How well do first-principles methods describe Li2Pt3B (P4332)?

Volume
- calculated, PBE: 13.28 Å³/atom
- calculated, B3LYP: 13.56 Å³/atom
- calculated, AM05: 12.8 Å³/atom
- calculated, PBE0: 12.99 Å³/atom
- calculated, HSE06: 12.97 Å³/atom
- calculated, LDA: 12.54 Å³/atom
- calculated, PBEsol: 12.85 Å³/atom
- calculated, r2SCAN+D4: 12.92 Å³/atom
- calculated, BEEF-vdW: 13.52 Å³/atom
- calculated, HSE06+D3: 12.38 Å³/atom
- calculated, BLYP: 13.94 Å³/atom
- calculated, LAK: 13.49 Å³/atom
- calculated, r²SCAN: 13.03 Å³/atom
- calculated, r2SCAN+D3: 12.81 Å³/atom
- measured: 12.84 Å³/atom (diffraction)

Lattice constant a
- calculated, PBE: 6.831 Å
- calculated, optB88-vdW: 6.841 Å
- calculated, r2SCAN+D3: 6.75 Å
- calculated, vdW-DF-cx: 6.784 Å
- calculated, r²SCAN: 6.788 Å
- calculated, rev-vdW-DF2: 6.806 Å
- calculated, LDA: 6.702 Å
- calculated, PBE0: 6.781 Å
- calculated, rVV10: 6.893 Å
- calculated, RPBE: 6.878 Å
- calculated, MS2: 6.743 Å
- calculated, HSE06: 6.776 Å
- calculated, PBE+D3: 6.745 Å
- calculated, AM05: 6.748 Å
- measured: 6.755 Å (filled β-Mn type)

Band gap
- calculated, r2SCAN+rVV10: 0.00 eV
- calculated, LDA: 0.00 eV
- calculated, BLYP: 0.00 eV
- calculated, PBEsol: 0.00 eV
- calculated, r²SCAN: 0.00 eV
- measured: 0 eV (a metal, no gap)